Q: What does B3PW91 give for sinoite (disilicon dinitride oxide) (-4.5% biaxial strain in (010), no Poisson relaxation)?
A: The computed Eg is 7.78 eV.

Q: What does r2SCAN meta-GGA give for β-cristobalite SiO2 in I-42d (+4.5% shear strain between [110] and [001])?
A: The computed Eg is 6.45 eV.
When unstrained SiO2 (amorphous, fused silica) is measured, the band gap is 9.0 eV (298 K).

Q: What does r2SCAN+D3(BJ)-ATM give for scandium oxybromide in Pmmn, #59?
A: The computed Eg is 3.75 eV.

Task: estimate the HSE06 hybrid DFT result for TaTi2MoP4 in Pmm2, #25.
Answer: computed Eg 0.00 eV

Q: What does HSE06 hybrid DFT give for ordered ScTe0.5Se0.5 in P-6m2, #187 (+4.5% [0001] uniaxial strain)?
A: The computed Eg is 0.00 eV.

Task: estimate the r2SCAN meta-GGA result for CaCd5As4 in P-3m1, #164.
Answer: computed Eg 0.00 eV

Task: estimate the GW (G0W0 from HSE06) result for ordered Si0.5Ge0.5 in P63mc, #186.
Answer: computed Eg 1.28 eV
When Si0.5Ge0.5 (alloy, amorphous) is measured, the optical gap is 1.45 eV (film, hydrogenated a-Si,Ge:H, about 50 at.% Ge, glow discharge, Tauc plot).

Q: What does HSE06 hybrid DFT give for CsLi2Sb in Pmmn, #59?
A: The computed Eg is 1.40 eV.

Task: estimate the r2SCAN meta-GGA result for BaLu3 in P4/mmm, #123.
Answer: computed Eg 0.00 eV

Q: What does N12-SX give for La4N2S3 in C2/c, #15?
A: The computed Eg is 2.65 eV.

Task: estimate the PBEsol+DMFT result for L10 VPt (-2% (001) biaxial strain).
Answer: computed Eg 0.00 eV

Task: estimate the HSE06 hybrid DFT result for HfPdZn4 in P6/mmm.
Answer: computed Eg 0.00 eV

Task: estimate the HSE06 hybrid DFT result for CdZnGa4O8 in R3m.
Answer: computed Eg 2.70 eV

Task: estimate the B1WC result for MgAl2ZrO6 in P-3m1, #164.
Answer: computed Eg 3.17 eV

Q: What does HSE06 hybrid DFT give for AlB5P5As in Pm, #6?
A: The computed Eg is 0.51 eV.

Task: estimate the DFT (PBEsol) result for silver aluminum selenide in P3m1, #156.
Answer: computed Eg 0.89 eV
Experimentally, AgAlSe2 (chalcopyrite, I-42d) has a band gap of 2.55 eV.

Task: estimate the HSE06 hybrid DFT result for GaAl3N4 in Pm.
Answer: computed Eg 4.96 eV
Measurements on GaAl3N4 (alloy, P63mc) find a band gap of 5.2 eV (film, doped, 295 K, photoluminescence).

Task: estimate the B3LYP result for CsIrSe2 in P63/mmc, #194 (constrained to the CsIrS2 lattice).
Answer: computed Eg 2.37 eV

Q: What does HISS give for Zr2CuAs4 in P-4m2, #115 (+0.75% (001) biaxial strain)?
A: The computed Eg is 0.00 eV.

Q: What does HSE06+D3 give for Tl4H4TeSe3 in P1, #1?
A: The computed Eg is 1.00 eV.

Task: estimate the GW (G0W0 from PBEsol) result for CsCl-type rhodium aluminide (-1% (110) biaxial strain).
Answer: computed Eg 0.00 eV

Q: What does DFT (PBEsol) give for Na2InScS4 in P-3m1, #164?
A: The computed Eg is 1.72 eV.

Task: estimate the DFT (PBEsol) result for AgGaPH in P3m1, #156.
Answer: computed Eg 0.00 eV

Task: estimate the DFT-LDA result for La2Ir2Ni in Immm, #71 (+1.5% (001) biaxial strain).
Answer: computed Eg 0.00 eV